Relaxed structures from a DFT study of interstitial Pt in Sc2O3 (Ia-3)

They can include metastable forms and reference structures, such as a clean host or a free molecule. Learned potentials proposed many of the starting structures, and made any amorphous part.

A periodic cell (O48PtSc32, charge +4), relaxed in r2SCAN with forces of up to 0.28 eV/Å left:
81
Lattice="0 0 -9.8336 0 9.8336 0 9.8336 0 0" pbc="T T T"
O 3.531 1.287 -8.909
O 6.289 3.62 -8.944
O 1.436 6.193 -8.894
O 8.338 8.518 -8.758
O 8.899 1.418 -8.559
O 3.956 8.425 -8.569
O 0.956 3.518 -8.549
O 3.645 3.999 -8.468
O 6.005 6.416 -8.532
O 1.303 8.928 -8.477
O 6.198 0.965 -8.438
O 8.538 5.988 -8.334
Sc 4.878 2.452 -7.742
Sc 0.262 7.381 -7.719
Sc 2.807 0.036 -7.392
Sc 7.724 0.248 -7.368
Sc 7.043 4.661 -7.395
Sc 2.128 4.869 -7.371
Pt 7.385 7.362 -7.381
Sc 0.059 2.452 -7.021
Sc 4.674 7.354 -7.045
O 6.234 8.748 -6.429
O 1.289 0.903 -6.297
O 8.569 3.938 -6.327
O 3.634 5.808 -6.285
O 3.98 1.387 -6.215
O 5.87 3.487 -6.204
O 0.981 6.313 -6.193
O 8.763 8.323 -6.234
O 6.428 6.22 -6
O 1.404 3.617 -5.855
O 3.504 8.545 -5.87
O 8.48 1.286 -5.82
Sc 0.038 0.03 -4.862
Sc 4.866 0.027 -4.889
Sc 2.461 2.103 -4.924
Sc 7.395 2.792 -4.882
Sc 4.89 4.847 -4.892
Sc 0.017 4.898 -4.913
Sc 2.465 7.011 -4.873
Sc 7.372 7.708 -4.673
O 6.301 1.274 -4.013
O 3.543 3.617 -3.992
O 8.44 6.183 -3.951
O 1.401 8.537 -3.976
O 0.941 1.375 -3.631
O 8.911 3.514 -3.63
O 4.015 6.286 -3.643
O 5.824 8.466 -3.634
O 3.634 0.927 -3.543
O 6.219 3.965 -3.531
O 1.302 5.843 -3.529
O 8.561 8.882 -3.501
Sc 4.928 2.448 -2.816
Sc 0.049 7.358 -2.802
Sc 7.025 0.046 -2.465
Sc 2.815 4.909 -2.472
Sc 7.746 4.861 -2.464
Sc 2.12 9.829 -2.46
Sc 0.01 2.459 -2.117
Sc 4.887 7.381 -2.126
O 8.553 0.942 -1.398
O 1.301 3.979 -1.388
O 6.208 5.856 -1.431
O 3.633 8.897 -1.403
O 5.858 1.391 -1.301
O 3.995 3.53 -1.299
O 8.946 6.274 -1.296
O 0.921 8.454 -1.287
O 3.535 6.201 -0.956
O 6.331 8.556 -0.98
O 1.389 1.284 -0.938
O 8.469 3.63 -0.916
Sc 7.399 7.029 -0.257
Sc 4.897 4.876 -0.069
Sc 2.471 7.728 -0.058
Sc 4.917 0.006 -0.02
Sc 0.044 0.053 -0.035
Sc 7.373 2.113 -0.047
Sc 2.472 2.8 -0.009
Sc 0.071 4.881 -0.042

A periodic cell (O48PtSc32), relaxed in r2SCAN with forces of up to 0.29 eV/Å left:
81
Lattice="0 0 -9.8336 0 9.8336 0 9.8336 0 0" pbc="T T T"
Sc 2.43 2.769 -9.806
O 3.614 1.306 -8.948
O 6.295 3.628 -8.894
O 1.402 6.096 -8.937
O 8.323 8.529 -8.892
O 1.104 8.539 -8.785
O 8.791 1.443 -8.574
O 5.839 6.283 -8.551
O 4 8.375 -8.601
O 0.919 3.504 -8.535
O 8.505 5.794 -8.475
O 6.15 0.918 -8.445
O 3.622 3.972 -8.44
Sc 4.939 2.508 -7.735
Sc 9.733 7.268 -7.727
Sc 3.304 0.001 -7.377
Sc 2.104 4.916 -7.377
Sc 6.994 4.917 -7.376
Pt 0.954 9.832 -7.375
Sc 7.672 9.832 -7.376
Sc 9.736 2.564 -7.027
Sc 4.937 7.325 -7.015
O 8.507 4.038 -6.277
O 3.621 5.86 -6.314
O 6.151 8.915 -6.309
O 5.839 3.552 -6.201
O 0.918 6.329 -6.218
O 8.791 8.392 -6.179
O 4 1.459 -6.149
O 1.105 1.294 -5.965
O 8.323 1.305 -5.861
O 6.296 6.206 -5.858
O 1.403 3.737 -5.816
O 3.615 8.53 -5.802
Sc 7.349 2.833 -4.899
Sc 0.001 4.941 -4.902
Sc 4.898 4.94 -4.907
Sc 2.43 7.065 -4.949
Sc 7.342 7.716 -4.91
Sc 4.933 0.017 -4.842
Sc 9.735 0.047 -4.821
Sc 2.456 2.192 -4.81
O 8.407 6.205 -3.978
O 1.354 8.581 -4.032
O 6.304 1.309 -3.943
O 3.538 3.671 -3.941
O 8.89 3.525 -3.625
O 3.952 6.324 -3.643
O 5.834 8.449 -3.623
O 3.624 0.98 -3.486
O 0.931 1.403 -3.511
O 6.191 3.999 -3.517
O 1.283 5.881 -3.524
O 8.498 8.884 -3.492
Sc 4.92 2.485 -2.782
Sc 9.812 7.37 -2.841
Sc 2.084 0.002 -2.459
Sc 7 0 -2.459
Sc 2.781 4.917 -2.459
Sc 7.725 4.918 -2.459
Sc 9.811 2.466 -2.077
Sc 4.917 7.349 -2.137
O 8.498 0.951 -1.428
O 1.282 3.954 -1.396
O 6.19 5.836 -1.402
O 0.933 8.434 -1.406
O 3.623 8.856 -1.433
O 5.833 1.384 -1.295
O 3.953 3.509 -1.276
O 8.892 6.309 -1.295
O 3.535 6.165 -0.976
O 6.302 8.524 -0.975
O 1.352 1.253 -0.885
O 8.405 3.629 -0.942
Sc 2.455 7.644 -0.107
Sc 4.931 9.816 -0.076
Sc 9.732 9.792 -0.091
Sc 7.342 2.117 -0.009
Sc -0.001 4.893 -0.016
Sc 4.898 4.896 -0.013
Sc 7.351 7.001 -0.019

A periodic cell (O48PtSc32, charge -2), relaxed in r2SCAN with forces of up to 0.11 eV/Å left:
81
Lattice="0 0 -9.8336 0 9.8336 0 9.8336 0 0" pbc="T T T"
Sc 7.392 6.949 -9.758
Sc 4.957 9.791 -9.791
O 8.573 8.521 -9.079
O 6.207 3.498 -9.022
O 3.539 1.273 -8.907
O 1.408 6.208 -8.943
O 8.356 5.37 -8.817
O 8.908 1.381 -8.557
O 0.951 3.507 -8.584
O 5.67 6.174 -8.524
O 4.027 8.437 -8.511
O 1.415 9.014 -8.541
O 6.238 0.889 -8.439
O 3.607 3.932 -8.439
Sc 4.899 2.403 -7.753
Sc 0.21 7.497 -7.781
Sc 6.975 4.696 -7.507
Sc 2.845 0.015 -7.353
Sc 2.107 4.915 -7.395
Sc 7.801 9.756 -7.356
Sc 0.003 2.462 -7.043
Pt 7.876 6.864 -6.86
Sc 4.992 7.352 -6.948
O 8.504 3.898 -6.355
O 9.386 8.812 -6.395
O 1.344 1.032 -6.321
O 3.599 5.837 -6.332
O 3.977 1.421 -6.193
O 5.808 3.51 -6.213
O 1.017 6.351 -6.248
O 6.232 9.084 -6.172
O 1.348 3.689 -5.871
O 8.422 1.317 -5.837
O 3.534 8.556 -5.842
O 5.924 6.408 -5.349
Sc 9.692 5.057 -5.058
Sc 4.895 0.044 -4.881
Sc 0.015 0.091 -4.891
Sc 2.435 2.166 -4.932
Sc 7.354 2.808 -4.917
Sc 4.824 4.891 -4.903
Sc 2.451 7.043 -4.913
Sc 7.248 7.784 -4.698
O 1.41 8.582 -3.964
O 6.312 1.31 -3.932
O 3.46 3.635 -3.939
O 8.398 6.248 -3.898
O 8.879 3.568 -3.691
O 0.979 1.456 -3.635
O 1.224 5.868 -3.57
O 3.876 6.32 -3.572
O 3.612 0.989 -3.504
O 6.167 3.963 -3.509
O 5.729 8.547 -3.497
O 8.54 8.945 -3.504
Sc 4.901 2.466 -2.787
Sc 0.002 7.394 -2.808
Sc 2.131 0.015 -2.466
Sc 2.749 4.929 -2.483
Sc 7.705 4.915 -2.466
Sc 6.997 0.017 -2.402
Sc 9.818 2.48 -2.168
Sc 4.895 7.353 -2.072
O 1.28 3.935 -1.457
O 8.557 0.94 -1.42
O 6.191 5.841 -1.384
O 3.641 8.908 -1.374
O 5.842 1.376 -1.274
O 3.929 3.503 -1.305
O 8.912 6.328 -1.32
O 0.983 8.439 -1.308
O 1.411 1.303 -0.986
O 8.428 3.572 -1.036
O 3.494 6.191 -0.94
O 6.31 8.511 -0.889
Sc 0.024 4.9 -0.094
Sc 0.037 0.02 -0.043
Sc 7.396 2.069 -0.018
Sc 2.452 2.786 -0.015
Sc 4.872 4.879 -0.022
Sc 2.512 7.75 -0.016

A periodic cell (O48PtSc32, charge -1, atomic moments summing to 0.7 μB), relaxed in r2SCAN with forces of up to 0.33 eV/Å left:
81
Lattice="0 0 -9.8336 0 9.8336 0 9.8336 0 0" pbc="T T T"
Sc 2.409 2.748 -9.779
O 3.65 1.317 -8.983
O 6.291 3.631 -8.895
O 1.416 6.104 -8.938
O 8.322 8.54 -8.885
O 1.105 8.543 -8.799
O 8.736 1.469 -8.573
O 4 8.369 -8.606
O 0.898 3.542 -8.537
O 8.508 5.809 -8.469
O 5.839 6.285 -8.547
O 6.144 0.909 -8.441
O 3.617 3.969 -8.434
Sc 4.936 2.499 -7.737
Sc 9.755 7.308 -7.699
Pt 0.976 0.02 -7.394
Sc 3.307 0.001 -7.376
Sc 2.099 4.921 -7.378
Sc 7.001 4.919 -7.374
Sc 7.666 9.831 -7.377
Sc 9.754 2.542 -7.046
Sc 4.932 7.333 -7.011
O 8.507 4.032 -6.279
O 3.619 5.859 -6.315
O 6.138 8.919 -6.309
O 5.842 3.548 -6.201
O 0.907 6.308 -6.212
O 8.718 8.342 -6.172
O 3.999 1.465 -6.146
O 1.104 1.298 -5.958
O 8.324 1.295 -5.867
O 6.285 6.199 -5.856
O 1.41 3.737 -5.815
O 3.636 8.519 -5.772
Sc 2.42 7.073 -4.963
Sc 7.358 2.822 -4.907
Sc 4.894 4.935 -4.909
Sc 9.832 4.931 -4.903
Sc 7.325 7.704 -4.892
Sc 9.76 9.826 -4.882
Sc 4.934 0.018 -4.845
Sc 2.453 2.189 -4.808
O 8.403 6.191 -3.971
O 1.364 8.566 -4.01
O 6.309 1.31 -3.941
O 3.537 3.669 -3.938
O 8.884 3.521 -3.626
O 3.956 6.32 -3.642
O 5.826 8.458 -3.613
O 3.629 0.982 -3.484
O 0.942 1.407 -3.522
O 6.19 3.995 -3.518
O 1.281 5.874 -3.522
O 8.499 8.865 -3.49
Sc 4.918 2.482 -2.779
Sc 9.812 7.374 -2.833
Sc 2.081 0.002 -2.466
Sc 7.019 0.001 -2.46
Sc 2.779 4.914 -2.455
Sc 7.722 4.916 -2.456
Sc 9.816 2.462 -2.09
Sc 4.919 7.35 -2.135
O 8.5 0.97 -1.433
O 1.28 3.959 -1.392
O 6.19 5.835 -1.396
O 0.943 8.43 -1.406
O 3.629 8.855 -1.438
O 5.833 1.379 -1.302
O 3.953 3.509 -1.271
O 8.885 6.315 -1.293
O 3.537 6.164 -0.978
O 6.312 8.522 -0.977
O 1.362 1.264 -0.922
O 8.407 3.641 -0.943
Sc 9.76 0.002 -0.054
Sc 2.454 7.649 -0.112
Sc 4.935 9.815 -0.078
Sc 7.334 2.126 -0.02
Sc -0.001 4.911 -0.013
Sc 4.892 4.896 -0.008
Sc 7.361 7.009 -0.007

A periodic cell (O48PtSc32, charge +1, atomic moments summing to 1 μB), relaxed in r2SCAN with forces of up to 0.12 eV/Å left:
81
Lattice="0 0 -9.8336 0 9.8336 0 9.8336 0 0" pbc="T T T"
Sc 4.92 9.816 -9.82
O 8.597 8.612 -9.147
O 3.52 1.284 -8.901
O 6.296 3.605 -8.884
O 1.413 6.207 -8.923
O 8.91 1.451 -8.574
O 0.927 3.529 -8.549
O 8.517 5.892 -8.468
O 5.839 6.272 -8.477
O 3.986 8.425 -8.52
O 1.349 8.936 -8.482
O 6.212 0.941 -8.443
O 3.624 3.983 -8.43
Sc 0.147 7.421 -7.809
Sc 4.883 2.436 -7.738
Sc 2.814 0.012 -7.372
Sc 7.777 0.145 -7.448
Sc 2.078 4.902 -7.381
Pt 7.364 7.374 -7.376
Sc 6.947 4.77 -7.306
Sc 0.008 2.478 -7.017
Sc 4.746 7.328 -6.946
O 1.267 0.931 -6.324
O 8.513 3.974 -6.311
O 3.543 5.813 -6.271
O 8.887 8.476 -6.278
O 6.209 8.856 -6.284
O 3.964 1.385 -6.205
O 5.814 3.463 -6.18
O 0.906 6.323 -6.234
O 8.428 1.311 -5.87
O 1.37 3.63 -5.853
O 3.479 8.54 -5.83
O 6.129 6.134 -5.61
Sc 4.894 0.007 -4.905
Sc 9.81 0.007 -4.92
Sc 2.43 2.095 -4.92
Sc 7.35 2.79 -4.884
Sc 4.823 4.853 -4.863
Sc 9.804 4.932 -4.934
Sc 2.404 7.006 -4.891
Sc 7.295 7.683 -4.753
O 6.293 1.272 -3.974
O 8.43 6.197 -3.965
O 1.358 8.546 -4.002
O 3.443 3.584 -3.911
O 0.911 1.381 -3.656
O 8.881 3.525 -3.643
O 3.919 6.298 -3.599
O 5.805 8.46 -3.592
O 3.618 0.915 -3.544
O 6.168 3.928 -3.488
O 1.256 5.843 -3.531
O 8.521 8.888 -3.514
Sc 4.881 2.437 -2.784
Sc 0.009 7.381 -2.814
Sc 7.705 4.889 -2.477
Sc 2.111 9.83 -2.485
Sc 7.019 0.025 -2.444
Sc 2.782 4.918 -2.435
Sc 0.009 2.477 -2.136
Sc 4.882 7.366 -2.105
O 8.556 0.986 -1.432
O 1.272 3.999 -1.377
O 6.203 5.86 -1.407
O 3.634 8.905 -1.388
O 5.845 1.39 -1.277
O 3.981 3.532 -1.265
O 8.919 6.287 -1.328
O 0.973 8.451 -1.321
O 1.448 1.331 -1.01
O 6.295 8.55 -0.955
O 8.431 3.643 -0.947
O 3.532 6.203 -0.918
Sc 7.428 7.065 -0.167
Sc 0.068 0.062 -0.056
Sc 7.374 2.125 -0.036
Sc 2.462 2.82 -0.001
Sc 4.914 4.907 -0.002
Sc 9.83 4.907 -0.016
Sc 2.488 7.742 -0.029

A periodic cell (O48PtSc32, charge +3, atomic moments summing to 0.9 μB), relaxed in r2SCAN with forces of up to 0.13 eV/Å left:
81
Lattice="0 0 -9.8336 0 9.8336 0 9.8336 0 0" pbc="T T T"
O 3.531 1.278 -8.912
O 6.281 3.578 -8.944
O 1.417 6.202 -8.893
O 8.37 8.51 -8.761
O 8.915 1.415 -8.553
O 5.836 6.259 -8.603
O 3.961 8.427 -8.568
O 0.939 3.534 -8.55
O 3.629 3.975 -8.461
O 1.31 8.926 -8.471
O 6.216 0.939 -8.431
O 8.498 5.973 -8.372
Sc 4.882 2.432 -7.749
Sc 0.229 7.405 -7.699
Sc 2.815 0.024 -7.386
Sc 7.008 4.684 -7.416
Sc 2.122 4.88 -7.378
Pt 7.385 7.369 -7.382
Sc 7.761 0.221 -7.348
Sc 4.708 7.335 -7.065
Sc 0.053 2.473 -7.015
O 6.271 8.766 -6.392
O 1.307 0.929 -6.302
O 8.554 3.966 -6.333
O 3.626 5.814 -6.292
O 3.997 1.37 -6.214
O 5.854 3.49 -6.211
O 0.975 6.311 -6.197
O 8.932 8.478 -6.162
O 6.399 6.228 -6.003
O 1.404 3.626 -5.852
O 3.518 8.536 -5.87
O 8.488 1.328 -5.819
Sc 0.047 0.033 -4.874
Sc 4.887 0.008 -4.894
Sc 2.472 2.103 -4.928
Sc 7.39 2.808 -4.895
Sc 0.012 4.911 -4.922
Sc 4.895 4.866 -4.901
Sc 2.462 7.015 -4.881
Sc 7.428 7.747 -4.712
O 6.314 1.273 -4.009
O 3.551 3.62 -4.005
O 8.446 6.198 -3.963
O 1.417 8.545 -3.961
O 0.97 1.403 -3.615
O 8.912 3.521 -3.632
O 4.005 6.289 -3.65
O 5.854 8.453 -3.632
O 3.648 0.919 -3.545
O 6.215 3.968 -3.539
O 1.297 5.843 -3.527
O 8.576 8.899 -3.47
Sc 4.929 2.445 -2.819
Sc 0.049 7.366 -2.794
Sc 2.124 0.001 -2.455
Sc 7.025 0.032 -2.455
Sc 2.813 4.903 -2.474
Sc 7.743 4.872 -2.476
Sc 0.006 2.459 -2.11
Sc 4.887 7.372 -2.136
O 6.193 5.838 -1.46
O 8.553 0.936 -1.391
O 1.288 3.986 -1.385
O 3.638 8.895 -1.402
O 5.858 1.384 -1.298
O 3.966 3.501 -1.315
O 8.915 6.284 -1.298
O 0.93 8.45 -1.281
O 3.518 6.194 -0.968
O 6.323 8.539 -0.968
O 1.384 1.285 -0.926
O 8.455 3.632 -0.921
Sc 7.341 6.992 -0.219
Sc 4.888 4.871 -0.057
Sc 0.04 0.039 -0.029
Sc 7.378 2.097 -0.035
Sc 2.465 2.802 -0.003
Sc 0.049 4.896 -0.036
Sc 2.474 7.723 -0.049
Sc 4.924 9.827 -0.008

A periodic cell (O48PtSc32, charge +2), relaxed in r2SCAN with forces of up to 0.26 eV/Å left:
81
Lattice="0 0 -9.8336 0 9.8336 0 9.8336 0 0" pbc="T T T"
Sc 0.006 4.939 -9.83
Sc 2.444 7.709 -9.811
Sc 4.95 9.829 -9.831
O 3.554 1.323 -8.973
O 6.327 3.647 -8.923
O 1.372 6.231 -8.875
O 8.436 8.544 -8.898
O 8.88 1.398 -8.589
O 0.936 3.553 -8.564
O 5.853 6.329 -8.554
O 6.193 0.963 -8.47
O 3.625 3.996 -8.456
O 3.989 8.45 -8.545
O 8.552 5.881 -8.445
O 1.284 8.917 -8.433
Sc 4.936 2.494 -7.762
Sc 9.828 7.411 -7.683
Sc 2.844 0.06 -7.543
Sc 7.642 9.813 -7.468
Sc 2.101 4.937 -7.407
Sc 7.034 4.931 -7.412
Sc 9.798 2.52 -7.099
Sc 4.906 7.346 -7.071
O 1.358 1.108 -6.473
O 8.538 4.013 -6.331
O 3.652 5.83 -6.326
O 6.106 8.881 -6.312
O 4.029 1.409 -6.227
O 5.842 3.55 -6.237
O 0.915 6.321 -6.188
O 8.768 8.495 -6.154
O 8.266 1.39 -6.04
O 1.396 3.68 -5.878
O 6.307 6.194 -5.886
O 3.305 8.528 -5.899
Sc 2.566 2.256 -4.999
Sc 7.329 2.882 -4.962
Pt 1.801 9.575 -5.029
Sc 4.963 0.053 -4.89
Sc 4.953 4.913 -4.922
Sc 9.808 4.907 -4.93
Sc 2.491 6.798 -4.893
Sc 7.292 7.637 -4.888
Sc 9.17 0.161 -4.826
O 6.415 1.249 -3.998
O 3.558 3.661 -3.979
O 8.434 6.173 -3.966
O 0.884 1.12 -3.809
O 8.923 3.439 -3.667
O 4.034 6.243 -3.615
O 1.892 8.274 -3.572
O 5.807 8.445 -3.627
O 3.68 1.03 -3.462
O 6.232 3.979 -3.538
O 1.273 5.764 -3.524
O 8.508 8.782 -3.419
Sc 4.962 2.486 -2.777
Sc 0.045 7.318 -2.751
Sc 7.734 4.909 -2.459
Sc 2.824 4.902 -2.435
Sc 6.992 9.8 -2.39
Sc 2.23 0.03 -2.284
Sc 9.809 2.475 -2.098
Sc 4.902 7.355 -2.102
O 8.546 0.941 -1.431
O 1.289 3.977 -1.397
O 6.22 5.848 -1.403
O 5.87 1.385 -1.292
O 3.994 3.532 -1.293
O 8.914 6.3 -1.295
O 3.665 8.89 -1.328
O 0.932 8.446 -1.232
O 1.373 1.326 -0.954
O 8.476 3.617 -0.967
O 3.516 6.204 -0.933
O 6.307 8.525 -0.922
Sc 9.819 -0.001 -0.006
Sc 7.385 2.127 -0.02
Sc 2.459 2.843 -0.013
Sc 4.925 4.927 -0.01
Sc 7.39 7.015 -0.01

A periodic cell (O48PtSc32, charge +1, atomic moments summing to 0.9 μB), relaxed in r2SCAN with forces of up to 0.13 eV/Å left:
81
Lattice="0 0 -9.8336 0 9.8336 0 9.8336 0 0" pbc="T T T"
Sc 2.513 7.625 -9.811
Sc 0.23 0.165 -9.192
O 3.467 1.248 -8.903
O 6.287 3.607 -8.924
O 1.4 6.135 -8.892
O 8.514 8.6 -8.797
O 0.935 3.464 -8.56
O 5.881 6.298 -8.573
O 6.166 0.93 -8.461
O 8.771 1.505 -8.523
O 3.623 3.946 -8.475
O 8.541 5.842 -8.46
O 4.015 8.407 -8.547
O 1.404 8.703 -8.297
Sc 4.898 2.443 -7.741
Sc 9.816 7.287 -7.681
Sc 2.115 4.874 -7.399
Sc 7.013 4.895 -7.409
Sc 7.643 0.004 -7.337
Sc 2.879 9.779 -7.339
Sc 9.789 2.51 -7
Sc 4.924 7.321 -7.048
O 1.241 0.907 -6.439
O 8.516 3.982 -6.315
O 3.632 5.813 -6.338
O 6.184 8.856 -6.326
O 3.97 1.365 -6.225
O 5.842 3.5 -6.23
O 0.945 6.261 -6.208
O 8.875 8.415 -6.176
O 1.374 3.602 -5.88
O 6.307 6.168 -5.881
O 3.54 8.494 -5.859
O 8.424 1.276 -5.843
Sc 2.459 2.106 -4.961
Sc 9.821 4.889 -4.95
Sc 0.007 9.824 -4.961
Sc 7.346 2.794 -4.915
Sc 4.914 4.89 -4.937
Sc 2.471 6.976 -4.949
Sc 7.346 7.676 -4.942
Sc 4.891 9.804 -4.949
O 6.227 1.283 -4.046
O 3.509 3.603 -4.013
O 8.427 6.166 -4.013
O 1.389 8.509 -4.042
O 0.986 1.42 -3.699
O 8.887 3.539 -3.662
O 5.8 8.4 -3.667
O 3.617 0.903 -3.556
O 1.305 5.774 -3.574
O 3.976 6.276 -3.639
O 8.477 8.861 -3.552
O 6.19 3.959 -3.531
Sc 0.021 7.222 -2.896
Sc 4.876 2.451 -2.844
Sc 2.82 4.887 -2.477
Sc 7.705 4.902 -2.456
Sc 2.164 9.76 -2.517
Sc 6.819 9.83 -2.525
Sc 0.021 2.535 -2.204
Sc 4.918 7.333 -2.116
O 8.25 1.283 -1.803
Pt 9.465 9.553 -1.691
O 1.304 3.957 -1.401
O 6.221 5.859 -1.394
O 1.104 8.184 -1.361
O 3.649 8.856 -1.405
O 5.729 1.366 -1.303
O 3.973 3.514 -1.312
O 8.901 6.284 -1.317
O 3.547 6.163 -0.954
O 1.309 1.2 -0.88
O 8.438 3.656 -0.935
O 6.305 8.542 -0.944
Sc 7.299 2.134 -0.062
Sc 2.471 2.801 -0.012
Sc 4.936 4.907 -0.022
Sc 9.83 4.892 -0.011
Sc 7.426 7.068 -0.025
Sc 4.887 9.805 -0.002

A periodic cell (O48PtSc32, charge +1, atomic moments summing to 0.9 μB), relaxed in r2SCAN with forces of up to 0.21 eV/Å left:
81
Lattice="0 0 -9.8336 0 9.8336 0 9.8336 0 0" pbc="T T T"
Sc 7.395 6.981 -9.83
Sc 2.46 7.705 -9.832
Sc 4.919 9.807 -9.817
O 3.51 1.278 -8.927
O 6.3 3.602 -8.923
O 1.406 6.185 -8.913
O 8.488 8.492 -8.949
O 8.908 1.374 -8.583
O 0.941 3.514 -8.554
O 5.866 6.279 -8.552
O 3.607 4.001 -8.474
O 3.966 8.424 -8.525
O 1.299 8.881 -8.453
O 8.558 5.819 -8.443
O 6.173 0.912 -8.314
Sc 4.871 2.533 -7.821
Sc 0.04 7.333 -7.744
Sc 7.85 9.767 -7.475
Sc 2.778 0.01 -7.391
Sc 2.117 4.924 -7.375
Sc 7.048 4.867 -7.401
Sc 9.828 2.459 -7.056
Sc 4.95 7.331 -7.035
O 6.359 8.764 -6.432
O 1.254 0.939 -6.321
O 3.883 1.519 -6.278
O 8.579 3.98 -6.312
O 3.645 5.87 -6.307
O 8.968 8.419 -6.251
O 5.883 3.402 -6.209
O 0.993 6.319 -6.207
O 8.352 1.261 -5.908
O 1.397 3.625 -5.877
O 6.344 6.117 -5.897
O 3.675 8.642 -5.837
Sc 5.474 0.508 -5.623
Sc 7.462 7.609 -4.983
Sc 2.392 2.124 -4.911
Sc 7.466 2.871 -4.9
Sc 0.066 4.926 -4.926
Sc 4.927 4.883 -4.927
Sc 2.528 7.062 -4.888
Sc 9.796 9.818 -4.937
O 6.394 1.315 -3.989
O 3.538 3.625 -4.005
O 8.499 6.165 -3.997
O 1.351 8.539 -4.012
Pt 4.38 9.273 -3.689
O 0.83 1.373 -3.645
O 8.942 3.551 -3.622
O 3.999 6.228 -3.611
O 6.032 8.064 -3.611
O 8.546 8.859 -3.556
O 6.234 3.981 -3.533
O 1.331 5.874 -3.538
O 3.411 1.164 -3.341
Sc 4.944 2.488 -2.781
Sc 0.004 7.35 -2.825
Sc 2.807 4.882 -2.479
Sc 7.755 4.907 -2.458
Sc 7.03 9.747 -2.471
Sc 1.963 9.83 -2.446
Sc 9.797 2.441 -2.104
Sc 4.953 7.233 -2.034
O 8.516 0.887 -1.408
O 1.28 3.955 -1.41
O 6.236 5.779 -1.355
O 3.623 8.904 -1.394
O 5.859 1.36 -1.271
O 3.986 3.515 -1.292
O 8.905 6.284 -1.301
O 0.93 8.409 -1.289
O 1.34 1.285 -0.93
O 8.429 3.594 -0.935
O 3.522 6.174 -0.928
O 6.301 8.505 -0.913
Sc 7.375 2.079 -0.011
Sc 2.434 2.795 -0.032
Sc 0.007 4.895 -0.013
Sc 4.915 4.903 0.001
Sc 0 9.806 -0.025

A periodic cell (O48PtSc32), relaxed in r2SCAN with forces of up to 0.22 eV/Å left:
81
Lattice="0 0 -9.8336 0 9.8336 0 9.8336 0 0" pbc="T T T"
Sc 4.882 0.028 -9.802
Sc 9.789 0.017 -9.811
Sc 7.412 2.066 -9.785
Sc 2.393 2.794 -9.81
Sc 9.791 4.931 -9.824
Sc 2.321 7.827 -9.811
Pt 4.468 6.428 -9.374
O 3.482 1.291 -8.878
O 1.318 6.242 -8.89
O 8.418 8.557 -8.885
O 6.42 3.602 -8.772
O 8.891 1.386 -8.509
O 0.908 3.548 -8.54
O 3.651 3.864 -8.477
O 6.191 0.935 -8.415
O 8.537 5.842 -8.432
O 3.954 8.587 -8.427
O 1.229 8.933 -8.404
O 6.123 6.631 -8.268
Sc 4.899 2.448 -7.66
Sc 9.787 7.368 -7.706
Sc 2.162 4.951 -7.439
Sc 2.762 0.044 -7.341
Sc 7.018 4.969 -7.293
Sc 7.692 9.821 -7.343
Sc 9.805 2.49 -7.013
Sc 4.871 7.44 -6.853
O 1.232 0.969 -6.288
O 8.516 3.998 -6.289
O 3.608 5.856 -6.259
O 3.937 1.406 -6.176
O 5.835 3.544 -6.161
O 0.935 6.32 -6.218
O 8.855 8.443 -6.178
O 6.183 8.947 -6.222
O 1.381 3.652 -5.884
O 8.404 1.302 -5.842
O 3.463 8.579 -5.777
O 6.267 6.218 -5.721
Sc 9.827 4.934 -4.952
Sc 4.871 0.007 -4.875
Sc 9.794 0.013 -4.903
Sc 2.399 2.125 -4.919
Sc 7.35 2.813 -4.898
Sc 4.887 4.919 -4.864
Sc 2.413 7.025 -4.897
Sc 7.339 7.753 -4.86
O 6.274 1.285 -3.97
O 3.485 3.618 -4.016
O 8.447 6.231 -3.993
O 1.347 8.552 -3.961
O 0.892 1.407 -3.617
O 8.888 3.529 -3.646
O 3.931 6.304 -3.613
O 5.796 8.455 -3.582
O 3.567 0.932 -3.528
O 6.177 3.946 -3.471
O 1.235 5.858 -3.546
O 8.503 8.921 -3.494
Sc 4.857 2.409 -2.88
Sc 9.804 7.392 -2.807
Sc 2.688 4.879 -2.504
Sc 7.758 4.931 -2.503
Sc 2.052 0.023 -2.448
Sc 6.99 0.024 -2.44
Sc 9.783 2.463 -2.102
Sc 4.834 7.382 -2.08
O 6.223 5.811 -1.476
O 8.508 0.942 -1.366
O 3.811 3.41 -1.398
O 1.199 3.963 -1.397
O 3.58 8.956 -1.359
O 8.886 6.319 -1.295
O 0.859 8.488 -1.288
O 5.821 1.509 -1.247
O 3.169 6.268 -1.101
O 6.311 8.601 -0.951
O 1.337 1.29 -0.923
O 8.363 3.632 -0.941
Sc 5.218 4.335 -0.348
Sc 7.376 7.076 -0.022
